Computed values

CaSn(BO3)2 in R-3
functional: HSE06
theoretical direct band gap: 6.24 eV
theoretical fundamental gap including spin–orbit effects: 5.88 eV

monoclinic Sb2OSe2 in #12
functional: r2SCAN+rVV10
theoretical direct band gap: 1.16 eV
theoretical fundamental gap including spin–orbit effects: 1.04 eV

monoclinic CaPr2Te4 (calcium praseodymium telluride) in #10
functional: HSE06
remark: 4f levels left out
theoretical direct band gap: 1.07 eV
theoretical fundamental gap including spin–orbit effects: 0.80 eV

CuHg2AlTe4 in Pmn21
functional: HSE06+D3
theoretical direct band gap: 1.19 eV
theoretical fundamental gap including spin–orbit effects: 0.94 eV
calculated density: 7.03 g/cc
energy relative to competing phases: 10 meV/atom

orthorhombic Cu2GeSe2S in #44
functional: HSE06
theoretical direct band gap: 0.20 eV
theoretical fundamental gap including spin–orbit effects: 0.18 eV
calculated density: 5.21 g/cc
energy relative to competing phases: 35 meV/atom

monoclinic ZrSnO4 (zirconium tin oxide) in #13
functional: HSE06
theoretical direct band gap: 5.47 eV

BaSr3Bi2O in I4mm
functional: HSE06
theoretical direct band gap: 1.29 eV

AlF3 in Pm-3m
functional: HSE06
theoretical direct band gap: 10.95 eV
expt.: AlF3 (R-3c): band gap = 11.0 eV (approximate value)

tetragonal Ag2CdSnTe4 (silver cadmium tin telluride) in #82
functional: r2SCAN+rVV10
theoretical direct band gap: 0.34 eV

trigonal Ba4Nb2O9 (barium niobium oxide) in #150
functional: HSE06
theoretical direct band gap: 5.24 eV
theoretical fundamental gap including spin–orbit effects: 5.18 eV

tetragonal BaCaHf2O6 (barium calcium hafnium oxide) in #107
functional: HSE06
theoretical direct band gap: 5.30 eV

orthorhombic TeSeO4 in #46
functional: HSE06
theoretical direct band gap: 4.31 eV
theoretical fundamental gap including spin–orbit effects: 4.04 eV

tetragonal Ga2TeS2 in #109
functional: HSE06
theoretical direct band gap: 3.12 eV
theoretical fundamental gap including spin–orbit effects: 2.87 eV

tetragonal AgGaTe2 (silver gallium telluride) in #115
functional: HSE06
theoretical direct band gap: 0.55 eV
theoretical fundamental gap including spin–orbit effects: 0.31 eV
expt.: AgGaTe2 (chalcopyrite, I-42d): band gap = 1.32 eV (298 K, direct), band gap = 1.35 eV

orthorhombic HfSn2O6 (hafnium tin oxide) in #58
functional: PBEsol
theoretical direct band gap: 1.86 eV
theoretical fundamental gap including spin–orbit effects: 1.86 eV

trigonal SrZn2As2 (strontium zinc arsenide) in #164
functional: HSE06
theoretical direct band gap: 1.19 eV
theoretical fundamental gap including spin–orbit effects: 1.08 eV

tetragonal MgGeAs2 in #122
functional: r2SCANh
theoretical direct band gap: 1.72 eV
calculated density: 4.19 g/cc
energy relative to competing phases: 5 meV/atom

NZP-type NaZr2(AsO4)3
functional: r²SCAN
theoretical direct band gap: 4.73 eV

monoclinic BiInO4 (bismuth indium oxide) in #13
functional: HSE06
theoretical direct band gap: 1.16 eV
theoretical fundamental gap including spin–orbit effects: 1.20 eV

LiSi2N3 in Cmc21
functional: HSE06
theoretical direct band gap: 6.99 eV

rhombohedral Bi2Sb2Te3Se3 in #160
functional: HSE06
theoretical direct band gap: 0.56 eV

trigonal Li2HfN2 (lithium hafnium nitride) in #164
functional: r2SCANh
theoretical direct band gap: 3.83 eV
theoretical fundamental gap including spin–orbit effects: 2.90 eV
calculated density: 7.43 g/cc
energy relative to competing phases: -115 meV/atom

monoclinic CaSbF5 in #9
functional: HSE06
theoretical direct band gap: 6.06 eV

β-MoSi2 in P6222
functional: HSE06
theoretical direct band gap: 1.11 eV

monoclinic Mg2CdTe3 (magnesium cadmium telluride) in #9
functional: HSE06
theoretical direct band gap: 2.70 eV
theoretical fundamental gap including spin–orbit effects: 2.41 eV

rhombohedral Ca3SnTe4 (calcium tin telluride) in #166
functional: HSE06
theoretical direct band gap: 1.92 eV
theoretical fundamental gap including spin–orbit effects: 1.70 eV

rhombohedral PbSn(BO3)2 in #148
functional: HSE06
theoretical direct band gap: 5.62 eV
calculated density: 6.05 g/cc
energy relative to competing phases: 0 meV/atom

trigonal Sr3MgTa2O9 (strontium magnesium tantalum oxide) in #164
functional: HSE06
theoretical direct band gap: 5.15 eV
calculated density: 6.84 g/cc
energy relative to competing phases: 11 meV/atom

rhombohedral LiGe3SbTe5 in #160
functional: HSE06
theoretical direct band gap: 1.18 eV
theoretical fundamental gap including spin–orbit effects: 0.73 eV

GaSiTe in R-3m
functional: HSE06+D3
theoretical direct band gap: 1.60 eV
theoretical fundamental gap including spin–orbit effects: 0.85 eV
calculated density: 4.92 g/cc
energy relative to competing phases: 27 meV/atom

orthorhombic MgZnO2 (magnesium zinc oxide) in #26
functional: HSE06
theoretical direct band gap: 3.89 eV
expt.: MgZnO2 (alloy, P63mc): band gap = 4.5 eV (film)

Gd3(BO3)2F3 in C2/c
functional: HSE06
theoretical direct band gap: 7.42 eV
theoretical fundamental gap including spin–orbit effects: 7.20 eV